According to PBEsol, the (010) face of Cd3SSeTe (Cc, #9) (thickness t = 11.3 Å) has an IP of 5.6 eV.
According to mTASK, the (010) face of Ga2InP2Sb (Imm2, #44) (thickness t = 10.3 Å) has an IP of 4.4 eV.
At the PBEsol+DMFT level, the neutral yttrium vacancy (V_{Y}) in ZnCoY2 (Fm-3m, #225) (32-atom host supercell) shows a largest persistent d-electron local moment in the paramagnet of 0.614 μ_B and a highest instantaneous on-site magnetic moment of the d electrons of 1.560 μ_B.
At the HSE06+D3 level, a 2D form of ordered ReS0.5Se1.5 (P-1, #2) (number of layers: 1) shows an IP of 5.8 eV.
According to LDA, the (10-10) surface of Cd2HgO3 (R-3m) (3.9 Å film) has a WF of 5.4 eV.
According to HSE12, substitutional chromium on the manganese site (Cr_{Mn}) in PtMnSe4 (C2/m, #12) (1 out of 6) (remark: not the ground state; doubtful: the moment doesn't fit the electron count, so bands are partly filled on this k-mesh) has a calculated HOMO-LUMO energy gap ΔEHL of 0.000 eV, a total magnetic moment per cell of 17.75 μ_B and a max. atomic spin moment ms of 3.919 μ_B.
According to PBEsol, BiTb2O2 (I4/mmm, #139) has a density of states within about 0.2 eV of the Fermi energy of 3.074 states/eV per atom, a spin polarisation near the Fermi level of -96.11 % and a max. atomic spin moment ms of 5.787 μ_B.
According to r2SCAN, substitutional platinum on the indium site (Pt_{In}) in delafossite InCuO2 (R-3m, #166) (1 out of 7) has a unit cell dimension a of 3.304 angstrom, a lattice parameter c of 17.40 angstrom, an average of the 6 shortest interatomic distances from the doping site of 2.063 angstrom and a volume change per atom of -0.377 %.
At the PBEsol level, chalcopyrite MgSiAs2 (I-42d) shows a calculated maximum gap around the Fermi energy of 1.065 eV and a calculated HOMO-LUMO energy gap ΔEHL of 1.065 eV. When it is measured, the optical gap is 1.83 eV (at an unstated temperature).
According to r2SCAN, In5ZnLa6 (Cmmm, #65) (remark: doubtful: it includes the strain energy of another functional's geometry) has an E_form of -0.6 eV per atom.
According to r²SCAN+D3(BJ), the (010) face of AgYSrSTe2 (Cmcm, #63) (thickness t = 21.4 Å) has an electron affinity (EA) of 2.3 eV.
According to r2SCAN, Pt substituting for Ni in TiNiSb (F-43m) (1 in 8) has a density of states within about 0.4 eV of the Fermi energy of 1.137 states/eV per atom.